Simulation summary

PBE run on orthorhombic TiVCu₂ (Pmm2) finished: lattice constant a = 2.611 Å, lattice constant b = 4.543 Å, lattice constant c = 4.547 Å, density = 6.956 g/cm³, mean distance to the nearest neighbour = 2.595 Å
PBE run on BaFeF4 (Cmc21), no spin finished: lattice constant a = 4.139 Å, lattice constant b = 14.65 Å, lattice constant c = 5.854 Å, density = 5.037 g/cm³, mean distance to the nearest neighbour = 2.090 Å [experimental value: BaFeF4 (Cmc21): a = 4.24 Å (on the paper's own axes), density = 4.74 g/cm³]
PBEsol run on monoclinic PdNi₃Si₄ (Pm), -2% uniaxial strain along [001] finished: lattice constant a = 5.222 Å, lattice constant b = 3.430 Å, lattice constant c = 5.558 Å, density = 6.587 g/cm³, mean distance to the nearest neighbour = 2.292 Å, shortest distance from Si to its first shell of neighbours = 2.232 Å
PBEsol run on LuGaPAs (Pmm2), -1.6% biaxial strain in the (010) plane finished: lattice constant a = 3.985 Å, lattice constant b = 4.191 Å, lattice constant c = 6.004 Å, density = 5.806 g/cm³, mean distance to the nearest neighbour = 2.468 Å, shortest distance from Lu to its first shell of neighbours = 2.619 Å
PBE+D3(BJ) run on hexagonal NbW₃S₈ (P6̄m2), -2.4% biaxial strain in the (0001) plane finished: lattice constant a = 3.111 Å, lattice constant c = 24.25 Å, density = 7.356 g/cm³, mean distance to the nearest neighbour = 2.406 Å, shortest distance from Nb to its first shell of neighbours = 2.428 Å, longest distance from Nb to its first shell of neighbours = 2.428 Å
PBEsol run on tetragonal Ba₂TiTaO₆ (P4/mmm), at 12 GPa finished: lattice constant a = 3.955 Å, lattice constant c = 7.899 Å, density = 8.057 g/cm³, mean distance to the nearest neighbour = 2.125 Å, mean distance from the Ti site to its 6 nearest neighbours = 1.976 Å
PBE+D3(BJ) run on VBrCl (Cm) finished: lattice constant a = 6.047 Å, lattice constant b = 3.676 Å, lattice constant c = 6.009 Å, density = 4.138 g/cm³, mean distance to the nearest neighbour = 2.510 Å, β of the conventional cell = 91.80 °
PBE run on Fe8Co5Ni3 (P2/m), +0.8% biaxial strain in the (001) plane finished: lattice constant a = 6.177 Å, lattice constant b = 3.094 Å, lattice constant c = 9.773 Å, density = 8.232 g/cm³, mean distance to the nearest neighbour = 2.462 Å, shortest distance from Co to its first shell of neighbours = 2.460 Å
PBEsol run on trigonal GeSi₃ (P3m1) finished: lattice constant a = 3.870 Å, lattice constant c = 6.395 Å, density = 3.140 g/cm³, mean distance to the nearest neighbour = 2.371 Å
PBE run on monoclinic SnSi₁₁ (Cm) finished: lattice constant a = 17.16 Å, lattice constant b = 3.929 Å, lattice constant c = 7.868 Å, density = 2.750 g/cm³, mean distance to the nearest neighbour = 2.380 Å, β of the conventional cell = 103.3 °
PBE+U run on triclinic Fe₂NiV₆O₁₈ (P1̄) finished: lattice constant a = 4.911 Å, lattice constant b = 7.346 Å, lattice constant c = 9.061 Å
PBEsol run on orthorhombic HfZrNi₂Al₂ (Amm2), -1% biaxial strain in the (001) plane finished: lattice constant a = 6.792 Å, lattice constant b = 11.71 Å, lattice constant c = 6.886 Å, density = 8.024 g/cm³, mean distance to the nearest neighbour = 2.533 Å, shortest distance from Zr to its first shell of neighbours = 2.648 Å
PBE run on Hf3ZrO8 (P-4m2), -2.4% biaxial strain in the (001) plane finished: lattice constant a = 3.511 Å, lattice constant c = 10.61 Å, density = 9.584 g/cm³, mean distance to the nearest neighbour = 2.043 Å, shortest distance from Hf to its first shell of neighbours = 2.040 Å, longest distance from Hf to its first shell of neighbours = 2.041 Å
PBEsol run on orthorhombic FeCoNi₂B₂ (Fmm2) finished: lattice constant a = 4.160 Å, lattice constant b = 7.038 Å, lattice constant c = 6.972 Å, density = 8.258 g/cm³, mean distance to the nearest neighbour = 2.105 Å
r2SCAN run on tetragonal MgLaYO₄ (I4mm), at 6 GPa finished: lattice constant a = 3.778 Å, lattice constant c = 12.06 Å, density = 6.100 g/cm³, mean distance to the nearest neighbour = 2.055 Å, shortest distance from Mg to its first shell of neighbours = 1.889 Å, longest distance from Mg to its first shell of neighbours = 2.261 Å
PBE+D3(BJ) run on trigonal Mo₄SSe₇ (P3m1), +0.8% biaxial strain in the (0001) plane finished: lattice constant a = 3.287 Å, lattice constant c = 25.21 Å, density = 6.818 g/cm³, mean distance to the nearest neighbour = 2.512 Å, shortest distance from Se to its first shell of neighbours = 2.529 Å, longest distance from Se to its first shell of neighbours = 2.538 Å
PBE run on A15 Ti₃Ir finished: lattice constant a = 5.016 Å, density = 8.837 g/cm³, mean distance to the nearest neighbour = 2.582 Å [experimental value: a = 5.009 Å (A15)]
r2SCAN run on spinel MgRh₂O₄ (Fd3̄m) finished: lattice constant a = 8.551 Å, density = 6.248 g/cm³, mean distance to the nearest neighbour = 2.014 Å [experimental value: a = 8.53 Å (powder)]
PBEsol run on orthorhombic In₂AlN₃ (Cmc2₁), +0.75% biaxial strain in the (100) plane finished: lattice constant a = 3.342 Å, lattice constant b = 17.77 Å, lattice constant c = 5.533 Å, density = 6.037 g/cm³, mean distance to the nearest neighbour = 1.985 Å, shortest distance from In to its first shell of neighbours = 2.135 Å
PBE run on rhombohedral Ga₂S₃ (R3̄c), +2.4% biaxial strain in the (0001) plane finished: lattice constant a = 6.357 Å, lattice constant c = 16.57 Å, density = 4.049 g/cm³, mean distance to the nearest neighbour = 2.451 Å, shortest distance from Ga to its first shell of neighbours = 2.451 Å, longest distance from Ga to its first shell of neighbours = 2.587 Å [experimental value: unstrained Ga2S3 (Cc): density = 3.65 g/cm³ (298 K)]
r2SCAN run on Ti5Al2C3 (R-3m), +1.5% biaxial strain in the (0001) plane finished: lattice constant a = 3.113 Å, lattice constant c = 48.18 Å, density = 4.058 g/cm³, mean distance to the nearest neighbour = 2.272 Å, shortest distance from Ti to its first shell of neighbours = 2.088 Å, longest distance from Ti to its first shell of neighbours = 2.212 Å [experimental value: unstrained Ti5Al2C3 (R-3m): a = 3.064, c = 48.23 Å (powder, X-ray diffraction)]
PBE run on beta-CoAl, at 3 GPa finished: lattice constant a = 2.836 Å, density = 6.257 g/cm³, mean distance to the nearest neighbour = 2.456 Å, shortest distance from Co to its first shell of neighbours = 2.456 Å, longest distance from Co to its first shell of neighbours = 2.456 Å, change in volume = -1.603 % [experimental value: CoAl (CsCl type, Pm-3m) at ambient pressure: a = 2.86 Å; CoAl (cubic, Pm-3m) at ambient pressure: density = 6.04 g/cm³ (theoretical density)]
PBEsol run on trigonal Si₂GeSn (P3m1), -1.6% uniaxial strain along [11-20] finished: lattice constant a = 4.059 Å, lattice constant c = 6.738 Å, density = 4.321 g/cm³, mean distance to the nearest neighbour = 2.422 Å, shortest distance from Ge to its first shell of neighbours = 2.446 Å, longest distance from Ge to its first shell of neighbours = 2.643 Å
r2SCAN run on Hf3Ti3N4O6 (Cm), +2.4% biaxial strain in the (001) plane finished: lattice constant a = 10.33 Å, lattice constant b = 4.012 Å, lattice constant c = 10.09 Å, density = 6.600 g/cm³, mean distance to the nearest neighbour = 2.004 Å, shortest distance from Hf to its first shell of neighbours = 2.062 Å